Calculated properties

According to r²SCAN+rVV10, vacancy-ordered double perovskite HfCs$_{2}$Cl$_{6}$ has a calculated band gap of 4.59 eV. Experimentally, it has an optical gap of 5.6 eV (powder, photoluminescence excitation maximum of the intrinsic 375 nm emission).